r2SCAN predicts that Ta$_2$LaSi$_2$C (P4/mmm) has an electronic DOS in a window of about ±0.2 eV centered on the Fermi energy of 0.523 states/eV per atom.
PBEsol predicts that AlB$_3$P$_3$As (Cm) has a calculated energy gap of 0.4 eV.
MGGAC predicts that V$_3$Cr$_3$Sb$_2$ (vanadium chromium antimonide) (R32) (cell parameters taken from V$_3$Mo$_3$Sb$_2$) (remark: doubtful) has a magnetic moment per atom of 0.4 Bohr magnetons per atom.
PBEsol gives InAl2GaP3Sb (Ima2) a formation energy from the elements of -0.3 eV/atom.
HLE16 gives cadmium hexafluorozirconate (Cmme) (cell parameters taken from PbZrF$_6$) a m$_e$* of 1.75 m0.
TASK gives InAlTe$_2$ (indium aluminum telluride) (I$\bar{4}$2d) a m$_e$* of 0.37 m0.
r2SCAN+rVV10 predicts that AuAg4In (Cmmm) has a formation energy from the elements of -0.1 eV/atom.
PBEsol gives V$_4$Mo$_3$Ru$_2$ intermetallic (P$\bar{3}$m1) a calculated energy gap of 0.0 eV.
r2SCAN gives Nb5WCo4 (P4/mmm) an electronic DOS in a window of about ±0.2 eV centered on the Fermi energy of 1.044 states/eV per atom, an isotropic shear modulus μ (Hill approximation) of 43.87 GPa, an E$_{VRH}$ of 123.5 GPa, a C11 of 275.8 GPa, a C12 of 241.4 GPa and a C13 of 154.9 GPa.
r2SCAN predicts that Hg$_5$Pb$_2$SeTe$_6$ (R3m) has an electronic DOS in a window of about ±0.4 eV centered on the Fermi energy of 0.390 states/eV per atom.
r2SCAN+SOC predicts that ThPb intermetallic (R$\bar{3}$m) has a mean atomic volume of 30 Å^3/atom. Experimentally, ThPb (I41/amd) has a volume of 29.15 Å³/atom (diffraction).
LAK gives Ti$_6$Al$_2$C (titanium aluminum carbide) (Fm$\bar{3}$m) a magnetic moment per atom of 0.3 Bohr magnetons per atom.
r2SCAN predicts that MnBi2AlO6 (R3) has a mean atomic volume of 12 Å^3/atom.
r2SCAN+D3(BJ) gives TiS$_2$Br$_2$ (C2/m) (cell parameters taken from ZrS$_2$Br$_2$) a calculated energy gap of 1.1 eV.
PBEsol gives W$_3$CrO$_{12}$ (tungsten chromium oxide) (Cm) (at 15 gigapascals) (remark: doubtful) a m$_e$* of 0.94 m0.
WC gives Hf$_5$TaVC$_3$ (hafnium tantalum vanadium carbide) (P3m1) a magnetic moment per atom of 0.1 Bohr magnetons per atom.